With Stillinger-Weber (force field), we obtain for ordered ZnS0.8Se0.2 in Cm, #8 a mean atomic volume of 20.5 Å³/atom. Measurements on NbRh3 (Pm-3m) find a volume of 14.43 Å³/atom (diffraction). With vdW-DF-cx, we obtain for L12 NbRh3 a mean atomic volume of 14.4 Å³/atom. Calculations on TaMo3S4Se4 in P3m1 (-1% biaxial strain in the (0001) plane) with rev-vdW-DF2 yield a mean atomic volume of 19.2 Å³/atom. As measured, unstrained Cs2SnCl6 (vacancy-ordered double perovskite, Fm-3m) has a highest zone-centre phonon of 308 cm⁻¹ (powder, Raman spectroscopy). Calculations on vacancy-ordered double perovskite cesium tin(IV) chloride in Fm-3m, #225 ((001) in-plane biaxial strain of +2%) with DFT-PBE (remark: without LO-TO splitting) yield a highest phonon wavenumber at q = 0 (without LO–TO splitting) of 284 cm^-1. Calculations on Cr3Mn3Bi2 in P-6m2, #187 with LAK (remark: doubtful) yield a density of electronic states g(E) within roughly 0.2 eV on either side of the Fermi level of 0.861 states/eV per atom, a spin polarisation near the Fermi level of -26.34 % and a maximum site-projected spin moment of 3.518 Bohr magnetons. Calculations on In2Ga5P7 in R3m, #160 ((0001) in-plane biaxial strain of +1.5%) with GFN1-xTB (tight binding) yield a strain energy of 4.444 meV per atom and an average in-plane stress (tensile positive) of 2.015 GPa. In experiments on unstrained TiN (Fm-3m), the volume is 9.49 Å³/atom (diffraction). With DFT-PBEsol, we obtain for δ-titanium nitride ((001) in-plane biaxial strain of -1%) a mean atomic volume of 9.2 Å³/atom. Calculations on Ta3WMo4N4 in P4mm, #99 ((001) in-plane biaxial strain of -1.5%) with DFT-PBE yield a density of electronic states g(E) within roughly 0.4 eV on either side of the Fermi level of 0.303 states/eV per atom. With SevenNet-l3i5 (machine-learned potential), we obtain for ordered Cd0.5Hg0.5Te in R3m, #160 a mean atomic volume of 36.7 Å³/atom. With DFT-PBE, we obtain for CdHgSSe in P3m1, #156 (-0.75% uniaxial strain parallel to [11-20]) a mean atomic volume of 28.4 Å³/atom. With SevenNet-l3i5 (machine-learned potential), we obtain for GaAl7N8 in P3m1 (-2.25% biaxial strain in the (0001) plane) a mean atomic volume of 10.4 Å³/atom. With DFT-PBE, we obtain for Hf2ZrNbO8 in Pmm2, #25 (remark: doubtful: it includes the strain energy of another functional's geometry) a formation energy per atom of -3.20 eV/atom.